RhCo (R-3m), (11-20) surface, 6.6 Å film / DFT-PBE / work function: 4.44 eV
SnInAu(0001) (R3̄m), film thickness 7.6 Å / DFT-r2SCAN / work function: 4.42 eV
GaNi₂Sb(100) (Pmn2₁), film thickness 7.3 Å / DFT-PBEsol / work function: 4.58 eV
Cu (Fm-3m), (311) surface, 12.8 Å film / DFT-PBE / work function: 4.25 eV; vs experiment: work function = 4.42 eV ((311) face)
Cu2Sb-type AlMnGe(100) (P4/nmm), film thickness 9.7 Å / rev-vdW-DF2 / work function: 4.75 eV
Ge₂C₃ (R3m), two-dimensional (2D) nanosheet, 1L / DFT (LDA) (remark: doubtful) / work function: 4.93 eV
WC-type NbN(112̄0), film thickness 8.9 Å / DFT-PBEsol / work function: 4.14 eV; vs experiment: NbN (phase not stated): work function = 3.92 eV
Hg₂Rb(100) (Imma), film thickness 8.0 Å / DFT-r2SCAN / work function: 2.65 eV
PdSe₂(010) (Pa3̄), film thickness 12.5 Å / DFT-PBE / work function: 4.93 eV; vs experiment: PdSe2 (puckered pentagonal layered, Pbca): work function = 4.88 eV (film, 20 layers, Kelvin probe force microscopy)
MnPS3 (C2/m), sheet, 1 layer / DFT-PBE (remark: not the ground state) / work function: 5.17 eV; vs experiment: MnPS3 (layered MPS3 structure, C2/m): work function = 5.45 eV (few layers, 13 layers, (001) face, ARPES secondary electron cutoff)
TiC, (001) film, about 9 Å thick, with Zr for the outermost Ti / WC / work function: 3.43 eV
TiSi2, (001) film, about 8 Å thick, with Hf for the outermost Ti / DFT-r2SCAN / work function: 3.56 eV
NiCuAl2 (P4/mmm), (110) surface, 6.2 Å film / DFT-PBE / work function: 4.64 eV
CuAg(112̄0) (P3m1), film thickness 8.2 Å / DFT-r2SCAN / work function: 4.19 eV
Ti₅WC₆(100) (C2/m), film thickness 6.4 Å / DFT (LDA) / work function: 4.34 eV
NbScSi₄(010) (Amm2), film thickness 7.3 Å / DFT (LDA) / work function: 4.67 eV